Simulation summary

When MgSe (magnesium selenide) in Pa-3 is calculated with r2SCAN+rVV10, the V/N is 24 Å³ per atom.
When hcp Ru in P63/mmc is calculated with r2SCAN, the V/N is 13 Å³ per atom. In experiments on it, the volume is 13.57 Å³/atom (diffraction).
We ran r2SCAN on Y<sub>2</sub>TeO<sub>6</sub> in P2<sub>1</sub>2<sub>1</sub>2<sub>1</sub> and found that its V/N is 13 Å³ per atom. When it is measured, the volume is 13.08 Å³/atom (293 K, diffraction).
When double perovskite Ba<sub>2</sub>MgMoO<sub>6</sub> is calculated with r2SCAN+U, the V/N is 13 Å³ per atom.
We ran r2SCAN on CsRh10Al8Te2 in I4/mmm and found that its V/N is 17 Å³ per atom.
We ran r2SCAN+rVV10 on Ge<sub>31</sub>ReTe<sub>8</sub>Se<sub>24</sub> in R3m and found that its V/N is 24 Å³ per atom.
When ZnGaIO<sub>6</sub> in P312 is calculated with r2SCAN+rVV10, the V/N is 10 Å³ per atom.
When Y<sub>2</sub>C (yttrium hypocarbide) in R-3m is calculated with LDA, the V/N is 22 Å³ per atom. Experiment gives it a volume of 22.71 Å³/atom (diffraction).